Computed values

With GFN1-xTB (tight binding), we obtain for alpha-trisilicon tetranitride (space group P31c) (strained +1.8% in shear between [0001] and [1-100]) (remark: doubtful) a harmonic mean of the directional hole effective masses of 2.510 m_0. Calculations on Ca1 Cl2 Cs2 H2 (space group P4/mmm) with PBE+D4 yield an electron effective mass m* of 1.21 m_0. With SevenNet-0+D3(BJ) (machine-learned potential), we obtain for Ge1 N4 Si2 (space group Pm) (uniaxial strain ε = -3% along [001]) a ΔE vs. the undeformed cell of 7.795 meV per atom and a uniaxial stress (tension positive) of -7.341 GPa. With PBE, we obtain for a nanosheet of plumbous oxide (PbO) a calculated E_gap of 2.71 eV. With PET-OMat-S (machine-learned potential), we obtain for Cd1 Mg4 S4 Te1 (space group R3m) a softest optical mode frequency at q = 0 (negative if unstable) of 30.12 1/cm. With PET-MAD-S 1.6 (machine-learned potential), we obtain for MgZnSe2 (space group P3m1) a softest optical mode frequency at q = 0 (negative if unstable) of 56.40 1/cm. With PBEsol, we obtain for La2ScAlO6 (space group P4/mmm) an average volume per atom of 11.9 Å^3/atom. Calculations on Ca2 Ni1 O6 W1 (space group Fm-3m) with LDA+U (remark: doubtful) yield a harmonic mean of the directional hole effective masses of 0.597 m_0. Calculations on a nanosheet of Bi1 Sb1 Te3 with r²SCAN yield a calculated lowest direct bandgap of 1.231 eV. Calculations on titanium(IV) oxide-II (biaxially strained by +2% in the (100) plane) with rigid-ion Morse (force field) yield a ΔE vs. the undeformed cell of 10.31 meV per atom and an average in-plane stress (tensile positive) of 7.729 GPa. With PBEsol, we obtain for Ag1 Cu1 Pd1 Sn1 (space group F-43m) a cell parameter a of 6.336 Å, a density of 10.35 g/cm3 and a ⟨dNN⟩ of 2.744 Å. Calculations on Fe2Pt3Ni3 (space group P4mm) (-1% biaxial strain in the (001) plane) with PET-OMat-S (machine-learned potential) yield an average volume per atom of 12.9 Å^3/atom. Calculations on Au1 Cu1 Sn2 (space group P3m1) (biaxially strained by -2.4% in the (0001) plane) with optB88-vdW yield an average volume per atom of 21.1 Å^3/atom. Calculations on Te3 Tl5 (space group I4/mcm) (biaxially strained by -1% in the (100) plane) with rev-vdW-DF2 yield a D(E) averaged from about 0.4 eV below to about 0.4 eV above EF of 0.306 states/eV per atom. Calculations on Ag1 Ta2 (space group Cmmm) with vdW-DF yield a D(E) averaged from about 0.2 eV below to about 0.2 eV above EF of 0.891 states/eV per atom. Calculations on Cs2Ni3P2I2 (space group Fmm2) (+1% biaxial strain in the (100) plane) with PBEsol (remark: doubtful) yield a harmonic mean of the directional hole effective masses of 4.088 m_0. Calculations on B2 N1 P1 (space group P3m1) with r²SCAN yield an average volume per atom of 8.8 Å^3/atom. Calculations on Ga3 In1 N4 (space group P-4m2) with PET-OMat-S+D3(BJ) (machine-learned potential) yield an E_form of -0.44 eV atom⁻¹. With LDA, we obtain for Hf3 S3 Se5 Ti1 (space group P3m1) a D(E) averaged from about 0.4 eV below to about 0.4 eV above EF of 0.164 states/eV per atom. Calculations on O6 Pb2 Ta1 Zr1 (space group P4/mmm) (biaxially strained by -0.75% in the (001) plane) with SevenNet-l3i5 (machine-learned potential) yield a ΔE vs. the undeformed cell of 1.628 meV per atom and an average in-plane stress (tensile positive) of -2.467 GPa. With PBEsol, we obtain for Na1 O6 Sc1 Zr2 (space group I-42m) an average volume per atom of 12.5 Å^3/atom. Calculations on NiCoO2 (space group R-3m) with PBEsol yield a density of 6.671 g/cm3, a ⟨dNN⟩ of 1.820 Å, a cell parameter a of 2.780 Å, a unit cell dimension c of 16.69 Å and an average of the 2 shortest interatomic distances from the Ni site of 1.800 Å. With r2SCAN+D4, we obtain for rhombohedral elemental antimony (biaxially strained by -0.5% in the (0001) plane) (remark: doubtful: the k-mesh, or the interpolation on it, may be too coarse) a D(E) averaged from about 0.2 eV below to about 0.2 eV above EF of 0.076 states/eV per atom. With GFN1-xTB (tight binding), we obtain for C6 Hf1 Si5 (space group P3m1) an electron effective mass m* of 4.31 m_0. Calculations on wurtzite gallium monoarsenide (biaxially strained by +2% in the (10-10) plane) with mBJ yield a calculated lowest direct bandgap of 1.170 eV. Experiment gives unstrained GaAs (zincblende, F-43m) a band gap of 1.42 eV (300 K, spectroscopic ellipsometry). With GW (G0W0@PBE), we obtain for Ge1 O4 Si1 (space group Cmmm) (strained +2.25% in shear between [001] and [100]) a calculated E_gap of 5.56 eV. With PBE+D2, we obtain for Al1 B1 N2 (space group P3m1) (remark: doubtful) a D(E) averaged from about 0.4 eV below to about 0.4 eV above EF of 0.084 states/eV per atom. With PBE, we obtain for F3 K1 Nb1 (space group Pm-3m) (at 12 GPa) an average volume per atom of 14.3 Å^3/atom. Calculations on Al1 Au1 F4 (space group Cmmm) with PBEsol (remark: doubtful) yield a softest optical mode frequency at q = 0 (negative if unstable) of -58.80 1/cm, an ε∞ (isotropic average) of 2.988 and a long-wavelength index of refraction (isotropic average) of 1.729. With PBEsol, we obtain for MnSe (space group R-3m) a largest atomic spin magnetic moment of 4.066 Bohr magnetons. Calculations on Al1 B7 N8 (space group P-6m2) with PBE+D3(BJ) yield an E_form of -0.87 eV atom⁻¹. Calculations on Mo1 N2 Ru1 (space group R-3m) (at 4 GPa) with r²SCAN yield a ΔV/V of -1.155 %.